DFT results

Formula	Space group	System	Theory	Remark	Result	expt.
orthorhombic CClN	Pmmn	at 3 gigapascals	PET-OMAD-S+D3(BJ) (machine-learned potential)	-	lowest optical phonon at the zone centre (negative if imaginary) 99.43 cm⁻¹	-
orthorhombic Ni₂NbTa₃	Fmm2	-	DFT (r2SCAN)	-	lowest optical phonon at the zone centre (negative if imaginary) 80.65 cm⁻¹	-
cubic SnLa₃O	Pm3̄m	-	DFT (PBEsol)	-	energy of formation -1.60 eV per atom	-
MgB2GeO6	R-3	+4.5% biaxial strain in the (11-20) plane	DFT-LDA	-	volume 9.1 Å³ per atom	-
monoclinic HgCdZnAsI₃	Pm	-	PET-OMAD-S (machine-learned potential)	-	bulk modulus 17 GPa	-
trigonal TiTa₅CN₅	P3m1	-	DFT (r2SCAN)	-	volume 10.7 Å³ per atom	-
tetragonal Pd₄GeSi	P4/mmm	-	DFT (r2SCAN)	-	volume 15.9 Å³ per atom	-
CaAuZn2Sn	I4mm	on the lattice of CaAuZn2Ge	HSE12s	-	lowest optical phonon at the zone centre (negative if imaginary) 52.50 cm⁻¹	-
monoclinic BiAg₃Te₄	C2/m	-	LAK	doubtful: it includes the strain energy of another functional's geometry	energy of formation -0.02 eV per atom	-
orthorhombic CoIrRuNb	Pmmm	at 6 gigapascals	DFT (PBEsol)	without LO-TO splitting	top optical phonon 224 cm⁻¹	-
cubic In₄PBi₃	P4̄3m	at the lattice parameters of In₄AsBi₃	DFT (PBEsol)	without LO-TO splitting	top optical phonon 250 cm⁻¹	-
stannite Cu2ZnSiTe4	I-42m	+1.5% uniaxial strain along [110]	DFT (r2SCAN)	-	mean transverse strain -0.420 %	-
tetragonal PoAlGaS₄	I4̄	-	BLYP	-	mean electronic relative permittivity 6.634; long-wavelength refractive index (mean over directions) 2.576; birefringence (extraordinary less ordinary index) -0.426	-
Ge5C	P21	+3% uniaxial strain along [010]	DFT (r2SCAN)	-	density of states within about 0.4 eV of the Fermi level 0.200 states/eV per atom; energy relative to the unstrained cell 0.580 meV/atom; uniaxial stress, positive in tension 0.339 GPa	-
fcc Ir	Fm-3m	-1.5% uniaxial strain along [111]	DFT (PBEsol)	-	density of states within about 0.2 eV of the Fermi level 0.902 states/eV per atom; mean Fermi velocity 7.956 10⁵ m/s; Drude plasma energy (mean over directions) 10.77 eV; Drude plasma energy (in the basal plane) 10.79 eV; Drude plasma energy (along c) 10.73 eV; resistivity times mean free path, ρλ (mean over directions) 3.692 10⁻¹⁶ Ω m²	Ir (Fm-3m): product of resistivity and mean free path 3.8 10⁻¹⁶ Ω m² (film, 295 K, by Fuchs' model, Fuchs-Sondheimer fit of resistivity against thickness)
trigonal BiTa₂Li₃O₉	P3̄m1	-	DFT (r2SCAN)	-	energy of formation -2.21 eV per atom	-
rhombohedral PdBaH₂	R3̄m	-	vdW-DF-cx	-	volume 19.1 Å³ per atom	-
B19′ TiNi	-	+2% [100] uniaxial strain	hybrid DFT (HSE06)	-	volume 13.5 Å³ per atom	unstrained TiNi (P21/m): volume 13.73 Å³/atom (diffraction)
AlZr₃C₂ MAX phase	P6₃/mmc	-	DFT (PBEsol)	-	density of states within about 0.4 eV of the Fermi level 0.316 states/eV per atom	-
TaRhGe	F-43m	-	hybrid DFT (HSE06)	-	computed smallest direct gap 2.245 eV	-
CaScZn4	Pmmm	-	vdW-DF2	-	volume 20.6 Å³ per atom	-
rhombohedral indium gallium zinc oxide	R3m	-2% (0001) biaxial strain	PBEsol+D3(BJ)	-	computed smallest direct gap 1.194 eV	unstrained InGaZnO4 (R-3m): band gap 3.27 eV (powder, optical gap)
cubic CoIrZrMg	F4̄3m	-	MACE-MPA-0 (machine-learned potential)	-	energy of formation -0.47 eV per atom	-
tetragonal AlInGe₂	P4/mmm	-	DFT (r2SCAN)	-	energy of formation 0.28 eV per atom	-